DFT results

Ti2RuAgAl2 in P-6m2, hexagonal by PET-OMAD-S (machine-learned potential) -> bulk modulus 140 GPa
hexagonal diamond Si, -1% [0001] uniaxial strain by WC (remark: without LO-TO splitting) -> highest-frequency Γ mode without LO–TO splitting 516 cm-1 [experiment: unstrained Si (4-layer polytype, P63/mmc): highest zone-centre phonon = 516 cm⁻¹ (powder, Raman at room temperature)]
body-centered cubic V by HSE06 -> density of states within about 0.4 eV of the Fermi energy 1.284 states/eV per atom
NaRa2O6I in Fm-3m, cubic by r²SCAN+D3(BJ) -> static dielectric constant κ 11.2